First-principles data

Q: What does HSE06+D3 give for FeN3O3Br in P63mc (at 2 GPa)?
A: The volume is 16.0 Å³/atom.

Q: What does DFT-r2SCAN give for B5Al3PSb7 in Pmm2, No. 25?
A: The volume is 21.2 Å³/atom.

Task: estimate the MS-PBEl result for AlB2-type ZrB2 in P6/mmm (-1% uniaxial strain along [0001]).
Answer: volume 10.2 Å³/atom
In experiments on unstrained ZrB2 (P6/mmm), the volume is 10.18 Å³/atom (diffraction).

Task: estimate the MACE-MPA-0 (machine-learned potential) result for Ca3In3Si2TaO14 in P321, No. 150.
Answer: volume 14.2 Å³/atom

Task: estimate the DFT-r2SCAN result for B1-molybdenum mononitride.
Answer: volume 10.1 Å³/atom
Experiment gives MoN (P63mc) a volume of 10.01 Å³/atom (diffraction).

Q: What does DFT-r2SCAN give for rock-salt NaCl in Fm-3m (+0.75% biaxial strain in the (110) plane)?
A: The volume is 21.8 Å³/atom.
Measurements on unstrained NaCl (Fm-3m) find a volume of 22.43 Å³/atom (diffraction).

Q: What does WC give for intermetallic BaZn2Bi2 in P-3m1, No. 164?
A: The volume is 30.3 Å³/atom.

Task: estimate the r2SCAN+rVV10 result for TaGe2 (tantalum digermanide) in I4/mmm, No. 139.
Answer: volume 15.9 Å³/atom
Experimentally, TaGe2 (P6222) has a volume of 15.79 Å³/atom (diffraction).